{"formula": "Ge₃Cl₈", "sg": "F4̄3c", "case": "pressurized to 2 GPa", "xc": "HSE06+D3(BJ)", "cell volume per atom [Å³ per atom]": 26}
{"formula": "Ti₃Ag", "sg": "Pm3̄m", "experiment": "Ti3Ag (P4/mmm): volume 17.31 Å³/atom (diffraction)", "xc": "BLYP", "cell volume per atom [Å³ per atom]": 18}
{"formula": "Au₂HgSiSe₄", "sg": "I4̄2m", "xc": "GGA-PBEsol", "cell volume per atom [Å³ per atom]": 25}
{"formula": "Mg₄Zr₄Pd₇Pt", "sg": "Cm", "xc": "r²SCAN", "cell volume per atom [Å³ per atom]": 18}
{"formula": "HfRuGe", "sg": "Pnma", "xc": "GGA-PBEsol", "cell volume per atom [Å³ per atom]": 16}
{"formula": "C₉H₅N", "sg": "P1̄", "experiment": "volume 11.57 Å³/atom (173 K, diffraction)", "xc": "PET-MAD-S 1.6+D3(BJ) (machine-learned potential)", "cell volume per atom [Å³ per atom]": 11}
{"formula": "Sc4S3", "sg": "Cmmm", "xc": "GGA-PBEsol", "cell volume per atom [Å³ per atom]": 19}
{"formula": "Ti₄Si₃Ge", "sg": "P2/m", "xc": "WC", "cell volume per atom [Å³ per atom]": 15}
{"formula": "V₂Os", "sg": "P3̄m1", "xc": "GGA-PBEsol", "cell volume per atom [Å³ per atom]": 13}
{"formula": "Mo₆Al₂C", "sg": "I4/mmm", "xc": "SevenNet-0 (machine-learned potential)", "cell volume per atom [Å³ per atom]": 15}
{"formula": "Pd₅Ag", "sg": "C2/m", "xc": "LDA", "cell volume per atom [Å³ per atom]": 14}
{"formula": "HfZr₂Zn₃", "sg": "I4/mmm", "case": "I4/mmm atomic arrangement with 67% mixed pairs", "xc": "GGA-PBEsol", "cell volume per atom [Å³ per atom]": 18}
{"formula": "Cu3IrIn8", "sg": "Pm-3m", "xc": "HISS", "cell volume per atom [Å³ per atom]": 21}
{"formula": "InTa₃Bi₅", "sg": "P6/mmm", "xc": "r²SCAN", "cell volume per atom [Å³ per atom]": 29}
{"formula": "Ni₆Cu₅Al", "sg": "Immm", "case": "uniaxially strained by -2% along [010]", "xc": "r²SCAN", "cell volume per atom [Å³ per atom]": 11}
{"formula": "HfTa2Se4", "sg": "C2/m", "xc": "PET-OMat-S (machine-learned potential)", "cell volume per atom [Å³ per atom]": 21}
{"formula": "Fe2Co7", "sg": "P-31m", "xc": "EAM (force field)", "cell volume per atom [Å³ per atom]": 11}
{"formula": "Heusler NbCo₂Al", "xc": "PET-OMat-S (machine-learned potential)", "cell volume per atom [Å³ per atom]": 13}
{"formula": "LaFeSnN", "sg": "P4/nmm", "case": "spins alternating (100) planes", "xc": "r²SCAN", "cell volume per atom [Å³ per atom]": 19}
{"formula": "NbW7", "sg": "P4/mmm", "case": "at 16 GPa", "xc": "GGA-PBEsol", "cell volume per atom [Å³ per atom]": 15}
{"formula": "BaSrZr₂O₆", "sg": "Imm2", "case": "uniaxially strained by -1% along [100]", "xc": "rigid-ion Morse (force field)", "cell volume per atom [Å³ per atom]": 14}
{"formula": "TaAu₂", "sg": "Immm", "xc": "r²SCAN", "cell volume per atom [Å³ per atom]": 17}
{"formula": "HfCuIn", "sg": "P6̄2m", "case": "(0001) in-plane biaxial strain of +1%", "xc": "PET-OMat-S (machine-learned potential)", "cell volume per atom [Å³ per atom]": 18}
{"formula": "InSbTe3", "sg": "P3m1", "xc": "rVV10", "cell volume per atom [Å³ per atom]": 34}
{"formula": "Ag₄SiGeS₆", "sg": "Cm", "case": "pressurized to 8 GPa", "xc": "GGA-PBEsol", "cell volume per atom [Å³ per atom]": 18}
{"formula": "AlNi₆Ga", "sg": "P4/mmm", "xc": "GGA-PBEsol", "cell volume per atom [Å³ per atom]": 11}
{"formula": "C12H10Cl2ZnN2O4", "sg": "P-1", "case": "+3% uniaxial strain along [100]", "xc": "r2SCAN+D3(BJ)", "cell volume per atom [Å³ per atom]": 10}
{"formula": "Sr2WAgO6", "sg": "C2/m", "case": "+1.2% uniaxial strain along [001]", "xc": "GGA-PBEsol", "cell volume per atom [Å³ per atom]": 14}
{"formula": "InB4N2P3", "sg": "R3m", "xc": "rev-vdW-DF2", "cell volume per atom [Å³ per atom]": 11}
{"formula": "Hg5Se3Te2", "sg": "Imm2", "xc": "SevenNet-l3i5 (machine-learned potential)", "cell volume per atom [Å³ per atom]": 33}
{"formula": "BaPt3Cu2", "sg": "P6/mmm", "xc": "LDA", "cell volume per atom [Å³ per atom]": 17}
{"formula": "V₂Ir₃Ag", "sg": "P4/mmm", "xc": "r²SCAN", "cell volume per atom [Å³ per atom]": 15}